Computed values

When BiP<sub>2</sub>S<sub>7</sub>Tl<sub>2</sub> in C2/c, #15 is calculated with r²SCAN+D3 (remark: D3 may have made this false), the a is 23.060 Å, the b-axis lattice constant is 6.698 Å, the c-axis lattice parameter is 18.547 Å and the β is 120.98 degrees.

We ran r2SCAN meta-GGA on FeB-type manganese monoboride and found that its a is 5.491 Å, its b-axis lattice constant is 2.960 Å and its c-axis lattice parameter is 4.112 Å. In experiments on it, a = 5.56, b = 2.977, c = 4.145 Å (diffraction, on the paper's own axes).

When NaP<sub>2</sub>S<sub>6</sub>Sm in P2<sub>1</sub>/c, #14 is calculated with SCAN, the a is 11.661 Å, the b-axis lattice constant is 7.316 Å, the c-axis lattice parameter is 11.097 Å and the β is 111.49 degrees.

We ran r²SCAN0 on 3C-aluminum nitride and found that its a is 4.347 Å. In the lab, it shows a = 4.38 Å (zincblende, 298 K).

When Ba<sub>3</sub>Se<sub>7</sub>Th in Imm2, #44 is calculated with DFT (PBEsol), the a is 5.771 Å, the b-axis lattice constant is 12.373 Å and the c-axis lattice parameter is 9.427 Å.

We ran HSE06+D3 on GdScS3 in Pnma and found that its a is 6.993 Å, its b-axis lattice constant is 9.348 Å and its c-axis lattice parameter is 6.282 Å. Measurements on it find a = 7.036, b = 9.457, c = 6.383 Å (diffraction, on the paper's own axes).

We ran DFT-LDA on A15 Zr3Au in Pm-3n and found that its a is 5.401 Å. Experimentally, Zr3Au (Pm-3n) has a = 5.482 Å (A15).

We ran DFT (PBE) on MoPt in Pmma, #51 and found that its a is 4.501 Å. Experimentally, MoPt (Pmma) has a = 4.475, b = 2.729, c = 4.914 Å (on the paper's own axes).

We ran DFT (PBE) on GeP<sub>4</sub>Rb<sub>4</sub>Se<sub>12</sub> in Pca2<sub>1</sub>, #29 and found that its a is 14.992 Å, its b-axis lattice constant is 7.519 Å and its c-axis lattice parameter is 24.966 Å. Experiment gives it a = 14.188, b = 7.357, c = 24.291 Å (293 K, diffraction, on the paper's own axes).

When δ-AuSn in P6<sub>3</sub>/mmc, #194 is calculated with HSEsol, the a is 4.321 Å and the c-axis lattice parameter is 5.537 Å. Experiment gives it a = 4.314, c = 5.512 Å (NiAs type).

When LaIn3 in Pm-3m is calculated with r²SCAN+D3, the a is 4.735 Å. In the lab, LaIn3 (Pm-3m) shows a = 4.732 Å.

When trigonal cesium nitrate is calculated with BEEF-vdW, the a is 11.329 Å and the c-axis lattice parameter is 8.021 Å. In the lab, it shows a = 10.902, c = 7.74 Å (diffraction).

We ran PBE0 on Ba<sub>2</sub>O<sub>18</sub>Te<sub>3</sub>V<sub>4</sub> in C2/c, #15 and found that its a is 19.961 Å, its b-axis lattice constant is 5.777 Å, its c-axis lattice parameter is 14.859 Å and its β is 99.21 degrees.

When LaIr3 in R-3m is calculated with SCAN, the a is 5.359 Å and the c-axis lattice parameter is 26.281 Å. Experiment gives it a = 5.32, c = 26.34 Å (rhombohedral PuNi3 type, hexagonal setting, diffraction).

When europium oxysulfate in C2/c, #15 is calculated with r²SCAN+D3, the a is 13.795 Å, the b-axis lattice constant is 4.168 Å, the c-axis lattice parameter is 8.078 Å and the β is 107.40 degrees.

When delta-TiH2 in Fm-3m is calculated with RPBE, the a is 4.454 Å. In experiments on TiH2 (Fm-3m), a = 4.44 Å (fcc).